Formula & Symmetry & Case & measured & Theory & Remark & Result \\
\hline
Fe5Co4Ni & P4/mmm & - & - & EAM (force field) & - & compression modulus 174 GPa \\
ordered In0.25Ga0.75Se & - & ultrathin sheet & - & PBE+D3(BJ) & doubtful: it includes the strain energy of another functional's geometry & enthalpy of mixing from the two-dimensional end members InSe and GaSe of the same structure type 12.23 meV atom⁻¹ \\
SrCa3Zn2N4 & Amm2 & - & - & r2SCAN meta-GGA & doubtful: it includes the strain energy of another functional's geometry & formation enthalpy -0.8 eV/atom \\
Ge5Si & P3m1, trigonal & (11-20)-oriented surface, 4.0 Å film, hydrogen-capped & - & DFT (PBE) & - & centre-to-centre vertical distance between the film's highest and lowest atoms other than hydrogen 1.976 Å; d_min (non-H atoms only) 2.405 Å \\
CoNiSi4 & P4/mmm, tetragonal & point defect V(Co)^0, 24-atom cell, from the pure elements & - & DFT (PBE) & - & ΔEf 3.0 eV \\
Mo3Se2S4 & - & ultrathin sheet & - & Stillinger-Weber (force field) & - & average in-plane Young's modulus Y2D 97.05 N/m \\
LiO4I & I41/a & - & - & PBE+D3(BJ) & doubtful & harmonic mean of the directional hole effective masses 3.544 m₀ \\
ordered Sc0.5In0.5N & P4/mmm, tetragonal & (110)-oriented surface, 9.2 Å film & - & DFT (PBE) & - & E_vac − E_VBM 3.9 eV \\
α-GeS & - & - & volume = 20.48 Å³/atom (diffraction) & DFT-LDA & - & volume 19 Å³/atom \\
SbVS4 & P-6m2 & Ti substituting for V, 1 in 4 & - & PBE+D3(BJ) & - & cell parameter a 3.376 Å; unit cell dimension c 11.80 Å; ⟨dNN⟩ (dopant site, 6-fold coordination) 2.458 Å; relative variation of the volume per atom 0.892 % \\
TiBrCl & P4/nmm & (100) surface, 4.6 Å film & - & DFT (PBEsol) & - & E_vac − E_VBM 3.5 eV \\
LaThIr6B4 & P6/mmm, hexagonal & - & - & rSCAN & doubtful: it includes the strain energy of another functional's geometry & mixing energy relative to ThIr3B2 and LaIr3B2 in the P6/mmm structure -3.907 meV atom⁻¹ \\
ordered In0.75Al0.25N & Pm, monoclinic & point defect C(N) (next to 1 Al and 3 In), 1 in 16 & - & DFT (PBEsol) & doubtful: the moment doesn't fit the electron count, so bands are partly filled on this k-mesh & total spin magnetic moment of the cell 0.632 μB; maximum local spin moment 0.129 μB \\
ordered InAs0.75P0.25 & P-43m, cubic & - & - & DFT (PBE) & - & cell parameter a 6.129 Å \\
L10 NiFe & - & (101)-oriented surface, 12.4 Å film & - & DFT (PBE) & - & mean nearest-neighbour (NN) spacing 2.485 Å; film thickness t from the outermost nuclear positions 10.23 Å; min. internuclear distance 2.475 Å \\
c-BN & - & (110)-oriented surface, 6.4 Å film & bulk BN (cubic, F-43m): band gap = 6.4 eV & PBE0@PBE & - & theoretical E_gap 4.4 eV \\
Cd2AsCl & P3m1, trigonal & (11-20)-oriented surface, 4.5 Å film & - & DFT (PBE) & - & mean nearest-neighbour (NN) spacing 2.563 Å; film thickness t from the outermost nuclear positions 3.361 Å; min. internuclear distance 2.534 Å \\
MgCd3S2Se2 & Cm & (010) surface, 6.3 Å film & - & DFT (PBEsol) & - & E_vac − E_VBM 5.8 eV \\
ordered Si0.5Ge0.5O2 & Cmmm, orthorhombic & point defect V(O)^0 (next to 1 Ge and 2 Si), 24-atom cell & - & DFT (PBE) & - & average outward displacement of the defect's nearest neighbors -0.171 Å; displacement d_max of the most displaced host atom 0.719 Å \\
orthorhombic SiSe2 & Ibam & neutral Si vacancy, 36-atom cell, Si-rich & - & PBE+D3(BJ) & - & ΔEf 3.5 eV \\
Ga2Al2SiO8 & C2/m, monoclinic & (001)-oriented surface, 7.5 Å film & - & r2SCAN+D4 & - & E_vac − E_VBM 6.9 eV \\
TiNbAl6 & Cmmm, orthorhombic & point defect Mo(Nb), 1 in 4 & - & DFT (PBEsol) & - & cell parameter a 5.387 Å; unit-cell edge length b 8.528 Å; unit cell dimension c 5.383 Å; ⟨dNN⟩ (dopant site, 12-fold coordination) 2.790 Å; relative variation of the volume per atom -0.874 % \\
Ga4Al2P3As3 & Cm & - & - & DFT (PBE) & - & mean separation ⟨d⟩ between arsenic and its 4 closest neighbors 2.467 Å \\
YB6 & Pm-3m, cubic & (111)-oriented surface, 7.1 Å film & YB6 (Pm-3m): work function = 2.2 eV (apparent (Richardson) work function, thermionic emission) & DFT (PBE) & - & vacuum work function 4.7 eV \\